* geikielite (MgTiO3) (R-3): hybrid DFT (HSE06) computed VBM–CBM gap 5.31 eV; vs measured: band gap = 3.7 eV (geikielite)
* β-BaZn₂As₂: hybrid DFT (HSE06) computed VBM–CBM gap 0.28 eV; vs measured: band gap = 0.23 eV (tetragonal ThCr2Si2-type (beta), ceramic, four-probe dc conductivity)
* orthorhombic LiCuAl₂Se₄ (P222₁, orthorhombic): hybrid DFT (HSE06) computed VBM–CBM gap 2.93 eV
* tetragonal ScMg₂BTe (P4/mmm, tetragonal): HSE06 with spin-orbit coupling computed VBM–CBM gap 0.00 eV